Simulation summary

BaSb₂B₂O₇ (space group R32, no. 155), hafnium atom occupying an antimony lattice site (Hf(Sb)), 1/8 substitution by vdW-DF-cx (remark: doubtful: it includes the strain energy of another functional's geometry) -> substitutional energy -3.76 eV
BaPbMgN₆Ge₆O₆ (space group R3, no. 146) by hybrid DFT (HSE06) -> mean atomic volume 16.2 Å3/atom
CaMg₂MnSe₄ (space group Fmmm, no. 69), bismuth atom occupying a selenium lattice site (Bi(Se)) (next to 1 Ca, 4 Mg and 1 Mn), 1/16 substitution by DFT (r2SCAN) -> net spin magnetic moment per cell 1 μB, largest single-site spin moment (m_max) 4.500 μB
SbS₂, bismuth atom occupying a sulfur lattice site (Bi(S)) (next to 1 Sb) in a sheet, 1/20 substitution by MACE-MPA-0 (machine-learned potential) -> substitutional energy 0.92 eV
Y₅PtAu₄ (space group P4/mmm, no. 123), (101) face, film thickness 10.4 Å by DFT (r2SCAN) -> work function 3.57 eV
H₆AlO₄I (space group C2/c, no. 15), mercury atom occupying an aluminum lattice site (Hg(Al)), 1/4 substitution by PBEsol+D3(BJ) (remark: doubtful: it includes the strain energy of another functional's geometry) -> substitutional energy 9.12 eV
lead diselenide (space group I4/mcm, no. 140), bismuth atom occupying a selenium lattice site (Bi(Se)), 1/16 substitution by PET-OMat-S (machine-learned potential) -> substitutional energy 1.00 eV
Pd₄Sn (space group Fdd2, no. 43) by DFT (r2SCAN) -> electronic density of states near the Fermi level (within about 0.4 eV) 0.543 states/eV per atom
HC₂N₃ (space group Cmc2₁, no. 36), (110) face, film thickness 11.6 Å by r²SCAN+D3(BJ)-ATM -> E_surf 0.45 J/m^2
Ca₂MnI₆ (space group R3̄, no. 148), freestanding sheet, 2 ML by optB88-vdW -> VBM depth below vacuum 6.10 eV
La₅NS₄ (space group I4/mmm, no. 139), (110) face, film thickness 8.6 Å by HISS -> electronic density of states near the Fermi level (within about 0.2 eV) 0.276 states/eV per atom
Mg₄Bi₂N (space group I4/mmm, no. 139), (100) face, film thickness 10.9 Å by PET-OMat-S (machine-learned potential) -> E_surf 0.56 J/m^2
UGe₃ (space group Pm3̄m, no. 221), (111) face, film thickness 7.2 Å by DFT (r2SCAN) -> E_surf 1.19 J/m^2
SbTaO₄ (space group Pnna, no. 52), tungsten atom occupying a tantalum lattice site (W(Ta)), 1/8 substitution by DFT (r2SCAN) -> substitutional energy 3.60 eV
BaTiS₄ (space group C2/c, no. 15) by hybrid DFT (HSE06) -> cell parameter a 7.027 Å, length of lattice vector b 16.83 Å, lattice constant c 5.682 Å
strontium stannate (space group Imma, no. 74), phosphorus atom occupying an oxygen lattice site (P(O)) (4-fold site), 4.17% P doping by HSEsol -> theoretical largest eigenvalue gap in the neighborhood of the Fermi level 1.378 eV, theoretical highest occupied to lowest unoccupied eigenvalue gap 1.378 eV, net spin magnetic moment per cell 1 μB, largest single-site spin moment (m_max) 0.471 μB; vs measured: undoped SrSnO3 (Pnma): band gap = 4.16 eV
VMoIr₆ (space group P6̄m2, no. 187) by r²SCAN+D3(BJ) -> electronic density of states near the Fermi level (within about 0.4 eV) 0.505 states/eV per atom
Ba3Ta4O12 (space group Im-3m) by DFT-PBEsol -> electronic density of states near the Fermi level (within about 0.4 eV) 0.159 states/eV per atom
FeRhPdZn (space group F4̄3m, no. 216) by DFT (r2SCAN) -> E_f -0.36 eV atom⁻¹
Co₂PtNi₂Al₅ (space group P4mm, no. 99), neutral aluminum vacancy (V(Al)) (next to 4 Co and 4 Ni), supercell of 40 atoms by DFT-PBEsol -> electronic density of states near the Fermi level (within about 0.4 eV) 0.457 states/eV per atom
triclinic copper tungstate (space group P1̄, no. 2) by hybrid DFT (HSE06) (remark: not the ground state) -> theoretical highest occupied to lowest unoccupied eigenvalue gap 2.929 eV, largest single-site spin moment (m_max) 0.781 μB; vs measured: ordered moment = 0.67 μB (for Cu)
BaSn₂Ge (space group I4̄2m, no. 121) by HSEsol -> theoretical Eg 0.00 eV
lanthanum lutetium oxide (space group R3̄, no. 148), (0001) face, film thickness 10.2 Å by TASK -> VBM depth below vacuum 2.33 eV
CrB-type scandium monosilicide, (100) face, film thickness 9.9 Å by DFT (r2SCAN) -> mean nearest-neighbour (NN) spacing 2.573 Å, vertical distance between the film's topmost and bottommost nuclei 8.071 Å, closest atom–atom distance 2.346 Å